Computed values

cubic BaF2 (Fm-3m), +3% uniaxial strain along [110], other dimensions held / HSE06@PBE / calculated minimum direct band gap: 8.820 eV; vs measured: unstrained BaF2 (Fm-3m): smallest direct gap 11.0 eV (far-UV reflectance)
rutile SnO2 (P42/mnm), +3% biaxial strain in the (001) plane, other dimensions held / HSE06@PBE / calculated band gap: 2.2 eV; vs measured: unstrained SnO2 (P42/mnm): band gap 3.6 eV (300 K, optical)
CuAu-ordered GaAlAs2 (P-4m2), +1.6% uniaxial strain along [001], other dimensions held / GGA-PBE / calculated band gap: 0.9 eV
BaLiAs (P-6m2), 1 GPa / GGA-PBEsol / lowest zone-center optical phonon frequency (negative if imaginary): 83.88 cm-1 / orientation-averaged phonon thermal conductivity at 300 K: 3.988 W m-1 K-1 / lattice contribution to the thermal conductivity normal to the c axis at 300 K: 3.904 W m-1 K-1 / lattice thermal conductivity parallel to c (300 K): 4.158 W m-1 K-1 / isotropic average of the lattice thermal conductivity tensor at 300 K in the absence of isotopic disorder: 4.017 W m-1 K-1